First-principles data

Formula; Symmetry; Theory; Result; experimental value
monoclinic SrIrO3 (010); -; r²SCAN; electron work function 3.87 eV; SrIrO3 (orthorhombic perovskite, Pnma): work function = 5.3 eV (film, XPS secondary electron cut-off)
orthorhombic N3 V1 Zn2; No. 36; r²SCAN; "calculated density 5.40 g cm⁻³; energy relative to competing phases -125 meV per atom; cohesive energy E_c 4.26 eV/atom"; -